First-principles data

AgAlGeO$_4$ [I$\bar{4}$], +2.4% biaxial strain in the (001) plane, other dimensions held by DD-PBE0 => theoretical minimum direct energy gap 3.604 eV
NaScS$_2$ [R$\bar{3}$m], +3% uniaxial strain along [11-20] by QSGW => theoretical minimum direct energy gap 4.871 eV
Ba$_2$ZrGeO$_6$ [P4/mmm] by evGW0@PBEsol => theoretical minimum direct energy gap 5.468 eV, median photon energy of the optical transitions 11.41 eV
TlAlPAs [Pmm2], on the lattice of InAlPAs by DFT-r2SCAN => theoretical minimum direct energy gap 0.557 eV
Ca3GeO5 [P-43m], -1% biaxial strain in the (001) plane by DFT-HSE06 => theoretical minimum direct energy gap 4.172 eV, E(ε) − E(0) 0.955 meV atom⁻¹, direction-averaged in-plane stress σ$_{ip}$ (positive for tension) -0.948 GPa
MgMo5Se8 [F-43m] by AM05 (remark: doubtful: the gap is so narrow that the bands may be crossed or inverted) => theoretical minimum direct energy gap 0.117 eV
alpha-PbO2-type stannic oxide, +1.2% uniaxial strain along [001] by DFT (LDA) => theoretical minimum direct energy gap 1.275 eV; vs lab value: SnO2 (Pbcn): band gap = 3.74 eV (film, optical transmission)
aluminium nitride, +1.5% shear strain between [1-100] and [11-20] by TM => theoretical minimum direct energy gap 4.286 eV; vs lab value: unstrained AlN (adamantine, P63mc): band gap = 6.2 eV (300 K)
orthorhombic tridymite (silicon dioxide) [C222$_1$], +2% uniaxial strain along [100] by DFT-r2SCAN => theoretical minimum direct energy gap 6.240 eV; vs lab value: unstrained SiO2 (P42/mnm): optical gap = 8.75 eV (single crystal, 290 K, optical absorption threshold)
SnCd$_2$ZnSe$_4$ [P1] by LC-ωPBE => theoretical minimum direct energy gap 6.108 eV
tellurium [R$\bar{3}$], at 1.5 GPa by LC-ωPBE => theoretical minimum direct energy gap 5.068 eV; vs lab value: Te (P3121) at ambient pressure: band gap = 0.33 eV
Ag$_2$CdCa$_3$Ga$_2$S$_8$ [P1], at 8 GPa by DFT-HSE06 => theoretical minimum direct energy gap 3.050 eV